| compound | symmetry | system | method | remark | volume per atom [Å³ per atom] | measured |
|---|---|---|---|---|---|---|
| NbTa$_3$O$_{10}$ | P1, #1 | - | PBEsol | - | 12 | - |
| SnZnTa$_4$C$_2$ | P-6m2, #187 | - | PBEsol | - | 15 | - |
| Ga$_7$Pd$_2$Sc | I4/mmm, #139 | - | PBEsol | - | 17 | - |
| GaIn$_3$P$_4$ | R-3m, #166 | under 6 GPa pressure | PBEsol | - | 18 | - |
| Ga2TeS | P-6m2 | P3m1 order with 0% unlike pairs | r2SCAN+D3(BJ) | - | 26 | - |
| SnSc$_4$Se$_3$ | Cmmm, #65 | - | HSE06 | - | 21 | - |
| V$_5$Se$_4$ | I4/m, #87 | - | MACE-MPA-0 (machine-learned potential) | - | 16 | - |
| NaSrRhF6 | P312 | ε_biax = +2.4% in the (0001) plane | PET-MAD-S 1.6 (machine-learned potential) | - | 15 | - |
| In2GaAlP4 | R3m | - | PET-OMAD-S (machine-learned potential) | - | 23 | - |
| Al$_5$N$_3$PSb | R3m, #160 | - | PET-OMAD-S (machine-learned potential) | - | 15 | - |
| Ir$_4$FeSr$_2$Ge$_3$ | P-4m2, #115 | -0.75% uniaxial strain parallel to [110] | PET-OMat-S (machine-learned potential) | - | 19 | - |
| PbGe2Br6 | C2/m | - | rev-vdW-DF2 | - | 32 | - |
| SnMnAgTlBr$_6$ | R3, #146 | - | r2SCAN | - | 31 | - |
| lithium uranate | Cmmm, #65 | - | revPBE0 | doubtful: it relaxed to a cell whose proportions differ from the given one's by over 8% | 14 | Li2UO4 (Pnma): volume 11.73 Å³/atom (diffraction) |
| Al$_6$Mn$_2$CeLa | Fm-3m, #225 | - | MACE-MPA-0 (machine-learned potential) | - | 19 | - |
| HfZrTaSe6 | P3m1 | - | r2SCAN+D3(BJ) | - | 24 | - |
| C4H6N4O3S2 | P-1 | at 3 GPa | HSE06+D3 | - | 9 | C4H6N4O3S2 (P-1) at ambient pressure: volume 10.81 Å³/atom (100 K, diffraction) |
| IrGeTe$_4$ | P2/m, #10 | - | r2SCAN+rVV10 | - | 25 | - |
| Mg4CuZnGa2 | R-3m | - | PET-OMat-S (machine-learned potential) | - | 18 | - |
| TaCo | P4/mmm | - | PBEsol | not the ground state | 14 | - |
| MgGa2SnN4 | Amm2 | - | HSE06 | - | 13 | - |
| VHfS$_4$ | P-3m1, #164 | - | rVV10 | - | 20 | - |
| AuAgMo$_{16}$ | C2/m, #12 | - | r2SCAN | - | 16 | - |
| WAsS$_5$ | C2/c, #15 | - | r2SCAN | - | 23 | - |
| cadmium selenide | R-3m, #166 | - | rev-vdW-DF2 | - | 31 | CdSe (P63mc): volume 28.05 Å³/atom (diffraction) |
| Ti$_3$HfO$_8$ | Immm, #71 | +1.6% uniaxial strain parallel to [100] | GFN1-xTB (tight binding) | - | 10 | - |
| Mo$_3$TaO$_8$ | R-3, #148 | - | SevenNet-0 (machine-learned potential) | - | 11 | - |
| W3Si4 | I4/mmm | - | r2SCAN | - | 14 | - |
| Hf3Zr3PtLi | R3 | - | HSE12s+SOC | - | 21 | - |
| Co4Pd3Pt2 | C2/m | - | EAM (force field) | - | 13 | - |
| Ga$_3$Zn$_3$Ag$_2$ | R32, #155 | - | PBEsol | - | 16 | - |
| ZnBa$_2$SeO$_6$ | Fm-3m, #225 | - | MACE-MPA-0 (machine-learned potential) | - | 13 | - |